| Crystal | Symmetry | System | Theory | Remark | Calculated band gap [eV] | observed |
|---|---|---|---|---|---|---|
| CdHgSSe | R3m, no. 160 | at 2 GPa | PBE | - | 0.00 | - |
| Mo$_2$TaTi | Cmm2, no. 35 | - | r²SCAN | - | 0.00 | - |
| orthorhombic MgGeN2 | Pna21 | -0.75% uniaxial strain along [001] | PBEsol | - | 2.75 | MgGeN2 (Pna21): band gap 4.28 eV (film, optical transmittance) |
| SrTiO3 | P4mm | on the lattice of BaTiO3 | RPBE+U | - | 2.48 | unstrained SrTiO3 (cubic perovskite): band gap 3.25 eV (indirect) |
| AlGa$_4$P$_5$ | Imm2, no. 44 | -1.5% biaxial strain in the (010) plane, other dimensions held | HSE06@PBE | - | 2.16 | - |
| InN$_3$Sc$_2$ | C2/m, no. 12 | +5.4% shear strain between [010] and [001] | PBEsol | - | 1.21 | - |
| Cd$_4$MgS$_3$Se$_2$ | Cm, no. 8 | - | PBE | doubtful: the gap is so narrow that the bands may be crossed or inverted | 0.14 | - |
| AlBN$_2$ | Amm2, no. 38 | at 1 GPa | HSE06 | - | 3.84 | - |
| cubic O$_3$SnSr | Pm$\bar{3}$m, no. 221 | - | PBE0@PBE | - | 3.86 | O3SnSr (orthorhombic perovskite, Pnma): band gap 4.27 eV (indirect) |
| AlGa$_3$N$_4$ | P$\bar{4}$3m, no. 215 | +3% biaxial strain in the (110) plane | GW (G0W0 from PBE) | - | 3.17 | Al0.25Ga0.75N (alloy): optical gap 4.2 eV (film, nanostructure, 10 K, approximate absorption edge, waveguide layer in GaN quantum dot heterostructure, photoluminescence excitation) |
| alpha-quartz O$_2$Si | P3$_1$21, no. 152 | +1.5% biaxial strain in the (0001) plane | HSE06+D3(BJ) | - | 7.35 | unstrained O2Si (quartz, P3121): band gap 9.0 eV (approximate) |
| CoIrNi$_2$Si$_4$ | Pm, no. 6 | - | PBE | - | 0.00 | - |